Simulation summary

r2SCAN+rVV10 run on PdCuH [#123], (101)-oriented surface, same orientation, cut at a different position finished: γ_surf = 1.38 J/m²
VASP (PBEsol with hybrid band edges) run on InAs–47% GaAs solid solution with 10^19.3 cm⁻³ Mg doping, grown at 500 °C (anion share 1) (remark: in holes, at the solubility limit) finished: doping limit in cm⁻³ (log10) = 18.07
DFT-PBE run on Ba2EuAu2 [#164] finished: V/N = 41.6 Å³/atom
DFT-r2SCAN run on C in Si(001) at +2.3% strain under Bi at Δμ = −0.48 eV finished: surface energy γ = 0.931 J/m², clearing chemical potential = -1.05 eV, average surface stress = -0.583 N/m, phase-boundary distance = 0.38 eV, ΔE (segregation) = -0.105 eV
DFT-HSE06 run on Ag2IBr [#166] finished: computed smallest direct gap = 1.87 eV
DFT-HSE06 run on Be3Te2Se [#36] finished: computed band-gap energy = 3.20 eV
r2SCAN, with faces that a learned potential relaxed and DFT didn't run on Ruddlesden-Popper Ba2ZrO4 [#139] finished: E_form of a 5 nm particle from MLFF-relaxed slabs not re-relaxed in DFT = -3.238 eV/atom
VASP (PBE, half hole) run on oxygen-bridged dimer F-Si(O)(O)-O-Si-CH3 strained by −2% finished: O 1s XPS peak shift = -0.22 eV, ΔBE(Si 2p, right atom) = 1.31 eV
DFT-r2SCAN run on CsNaPd4P4 [#123], (001)-oriented surface, same orientation, cut at a different position finished: γ_surf = 0.54 J/m²
DFT-r2SCAN run on TbRhIn [#189] (remark: 4f moments left out) finished: magnetic moment = 0.00 μB/atom
DFT-PBE run on LaAuGe [#186] finished: magnetic moment = 0.00 μB/atom
G0W0 from r2SCAN run on delafossite CuCoO2 [#166], start: r²SCAN finished: smallest vertical quasi-particle gap at the G₀W₀ level with an r²SCAN reference = 1.91 eV, energy difference between the lowest direct and fundamental quasiparticle gaps (G₀W₀, r²SCAN starting point) = 0.65 eV
r2SCAN+rVV10 run on tetragonal CsPb2Br5 [#140] finished: computed band-gap energy = 3.40 eV [experiment: optical gap = 3.4 eV (tetragonal layered, single crystal, UV-vis absorption)]
PET-MAD (on structures that it relaxed, not DFT) run on NbRuP [#62], (210)-oriented surface finished: activation energy for dissociative chemisorption of N2(g) (ML potential energies and geometries) = 0.87 eV, activation energy for N2* dissociation (ML potential energies and geometries) = 1.51 eV
DD-r2SCANH with spin-orbit coupling run on BaBr2·2H2O [#129] finished: computed band-gap energy = 6.64 eV
DFT-r2SCAN run on Na4V2O7 [#19] finished: energy gain on self-trapping of an excess electron = 0.91 eV, electron polaron level below the CBM = 2.06 eV, depth of the small electron polaron state localised on vanadium = 2.06 eV
DFT-PBE run on YAuGe [P63mc], (0001) surface finished: γ_surf = 1.22 J/m²
DFT-r2SCAN run on Na3BaH5 [Cmcm] finished: magnetic moment = 0.00 μB/atom
Our DFT code (PBEsol) run on SiO2: α-quartz with 2 C, 1 N and 1 H added, and 2 Si removed, structure 092478 finished: E_rel (start = 0) = -0.62 eV
r2SCAN+rVV10 run on LiMgI3 [P-31m] finished: formation energy per atom = -1.21 eV/atom
PBEsol with the dimer method run on knock-on displacement of germanium in SiC finished: activation energy for return = 0.495 eV
r2SCAN+rVV10 run on SnRu6Mo12Se24 [#1] finished: ρ = 6.89 g cm⁻³, E_compound − E_competing phases = 46 meV atom⁻¹, crystal binding energy relative to isolated atoms = 4.80 eV/atom, density of states at the Fermi energy = 0.26 per eV per atom
VASP (PBEsol) run on WSe2:Nb ([Nb] = 10^20 cm⁻³, growth temperature 1100 °C, anion share 0.3) (remark: an upper limit) finished: log₁₀ of the charge carried by compensating defects in e per cm³ = 12
G0W0 with spin-orbit coupling run on CdZn4Cl10 [#86] finished: computed band-gap energy = 6.41 eV